Computed values

NbP in I41md (+0.75% biaxial strain in the (110) plane) was studied in DFT (LDA), where its computed band gap equals 0.00 eV. Measurements on unstrained NbP (I41md) find a band gap of 0 eV (a metal, no gap).

Within DFT-PBEsol, ZnHgSe2 in No. 156 (+1% uniaxial strain along [0001]) is found to have a computed band gap of 0.00 eV.

calcite-type ScBO3 was studied in DFT-PBE, where its computed band gap equals 4.17 eV.

Within SCAN, Mo3PtTe8 in No. 25 is found to have a computed band gap of 0.00 eV.